First-principles data

With r2SCAN+SOC, we obtain for diyttrium carbide (space group P63/mmc) a density of states within about 0.2 eV of the Fermi level of 0.775 states/eV per atom and an energy relative to the R-3m structure of 33.31 meV/atom.
With r2SCAN meta-GGA, we obtain for Ru2Rh (space group P-6m2) a density of states within about 0.2 eV of the Fermi level of 0.918 states/eV per atom.
With PET-OMAD-S (machine-learned potential), we obtain for W8NbMo (space group P-1) ((001) plane strained biaxially by -3%) a lowest optical phonon at the zone centre (negative if imaginary) of 135.3 cm⁻¹.
With M08-HX, we obtain for HfRhAs (space group F-43m) (at the lattice parameters of TiRhAs) a calculated smallest direct gap of 4.115 eV.
With HSE06 hybrid DFT, we obtain for 2H-elemental silver (under +4.5% shear between [0001] and [11-20]) (remark: without LO-TO splitting) a highest zone-center phonon frequency of 164 cm⁻¹.
Calculations on PdPtAuCu2 (space group Cm) (under an applied pressure of 2.5 GPa) with r2SCAN meta-GGA yield a volume of 14.1 Å³ per atom.
With GGA-PBEsol, we obtain for Rb2Mg2PAs (space group P4mm) an elastic constant C13 of 15.09 GPa, an elastic constant C33 of 34.74 GPa, an elastic constant C44 of 12.97 GPa, a Poisson's ratio (Hill average) of 0.220, a longitudinal speed of sound in a polycrystal of 3.932 km/s and a transverse speed of sound in a polycrystal of 2.357 km/s.
Calculations on La2SeF2Cl2 (space group R-3m) (under uniaxial strain of +2.4% in the [1-100] direction) with rVV10 yield a lowest optical phonon at the zone centre (negative if imaginary) of 53.69 cm⁻¹.
With GGA-PBEsol, we obtain for InAl3Sb2As2 (space group R3m) a bulk modulus of 57 GPa.
Calculations on Sr2ScAgO4 (space group P4/mmm) (at the lattice parameters of Ba2ScAgO4) with HSE06+BSE yield a binding energy of the lowest direct exciton of 0.805 eV.
With DD-PBE0, we obtain for CaZn5S4Se2 (space group P3m1) a calculated smallest direct gap of 2.718 eV.
Calculations on HfCo2Ga (space group Fm-3m) (under uniaxial strain of -2% in the [111] direction) with MACE-MPA-0 (machine-learned potential) yield a lowest optical phonon at the zone centre (negative if imaginary) of 186.4 cm⁻¹.
Calculations on HfSn2S3Se3 (space group P3m1) with optB88-vdW yield a mean electron effective mass of 0.44 electron masses.
Calculations on InGaBP3 (space group P3m1) ((0001) plane strained biaxially by -1%) with GGA-PBEsol yield a volume of 18.5 Å³ per atom.
With r2SCAN meta-GGA, we obtain for BaPb2Br5Cl (space group Cm) (remark: doubtful) a hole mass (harmonic mean over directions) of 4.652 m_e.
With MACE-MPA-0+D3(BJ) (machine-learned potential), we obtain for BiSI (space group C2/m) a lowest optical phonon at the zone centre (negative if imaginary) of 40.18 cm⁻¹.
With MACE-MPA-0 (machine-learned potential), we obtain for Lu3As2S (space group P-3m1) (remark: without LO-TO splitting) a highest zone-center phonon frequency of 243 cm⁻¹.
As measured, ScCu2In (Fm-3m) has a volume of 16.09 Å³/atom (diffraction). With DFT-LDA, we obtain for Heusler ScCu2In (space group Fm-3m) a volume of 15.1 Å³ per atom.
Calculations on Zr2P2TeSe (space group Imm2) with HISS+SOC yield a calculated band gap of 0.00 eV.
Calculations on Cd3HgSeTe3 (space group R3m) with DFT-LDA (remark: without LO-TO splitting) yield a highest zone-center phonon frequency of 175 cm⁻¹.
With GGA-PBEsol, we obtain for rock-salt HfC (space group Fm-3m) (+2% biaxial strain in the (111) plane) a volume of 12.6 Å³ per atom.
With r2SCAN+SOC, we obtain for Ti2Ge (space group I4/mmm) a calculated band gap of 0.00 eV.
With GGA-PBEsol, we obtain for mercury(II) molybdate (space group C2/c) (under uniaxial strain of +2.4% in the [100] direction) a static dielectric constant of 14.0.
As measured, Bi (R-3m) has a volume of 35.39 Å³/atom (diffraction). Calculations on bismuth-IV (space group Cmce) with GGA-PBEsol yield a volume of 30.9 Å³ per atom.
Calculations on Pt2Ga2Al (space group P-3m1) with PET-OMat-S (machine-learned potential) yield an elastic constant C44 of 50.43 GPa, a Poisson's ratio (Hill average) of 0.335, a longitudinal speed of sound in a polycrystal of 4.270 km/s, a transverse speed of sound in a polycrystal of 2.125 km/s and an elastic Debye temperature of 277.7 K.
With PET-MAD-S 1.6 (machine-learned potential), we obtain for Hg2Zn3S2Te3 (space group Imm2) (+1% uniaxial strain along [100]) a lowest optical phonon at the zone centre (negative if imaginary) of 12.81 cm⁻¹.
Calculations on Rb2PdAsP (space group P21/m) (+2.4% biaxial strain in the (001) plane) with r2SCAN meta-GGA yield an energy relative to the unstrained cell of 2.696 meV/atom and a mean in-plane stress, positive in tension of 0.568 GPa.
Calculations on GaAlTe3 (space group Cc) with HSE06 hybrid DFT yield a density of 4.904 g/cm³, a mean distance to the nearest neighbour of 2.594 Å, a lattice constant a of 12.81 Å, a lattice constant b of 7.345 Å, a lattice constant c of 8.014 Å and a β of the conventional cell of 120.6 °.
Calculations on Mg2Sn2P3As (space group C2) with HISS yield a mean electron effective mass of 0.17 electron masses.
With HSE06 hybrid DFT, we obtain for NbW2RuC4 (space group Cmm2) a calculated band gap of 0.00 eV.
With HSE06 hybrid DFT, we obtain for Sn7C3 (space group Imm2) a volume of 22.4 Å³ per atom.
Calculations on ordered Si0.5Ge0.5 (space group P-6m2) ((0001) plane strained biaxially by -0.5%) with MACE-MPA-0 (machine-learned potential) yield a volume of 21.7 Å³ per atom.